Li6UO6 (R-3): theory against experiment

Lattice constant c
- calculated, GGA-PBEsol: 7.359 Å
- lab: 7.383 Å (single crystal, X-ray diffraction)

Lattice constant a
- calculated, GGA-PBEsol: 8.351 Å
- lab: 8.381 Å
- lab: 8.381 Å (single crystal, X-ray diffraction)